| Formula | Symmetry | System | measured | Theory | Remark | Volume [Å³/atom] |
|---|---|---|---|---|---|---|
| rhombohedral BFO | R3c | - | volume = 12.40 Å³/atom (10 K, diffraction) | MACE-MPA-0 (machine-learned potential) | not the ground state | 13.1 |
| Ni2In-type dicobalt germanide | - | - | - | DFT (PBE) | - | 11.7 |
| S | Pbam | +2% uniaxial strain along [001] | unstrained S (Fddd): volume = 25.32 Å³/atom (diffraction) | PBE+D3(BJ) | - | 20.9 |
| monoclinic ordered Sc0.5Ga0.5N | P2/m | - | - | PET-OMAD-S (machine-learned potential) | - | 10.3 |